How well do first-principles methods describe LiFe(SO4)(OH) (P21/c)?

Volume
- experiment: 10.15 Å³/atom (diffraction)
- calculated, r²SCAN+U: 10.19 Å³/atom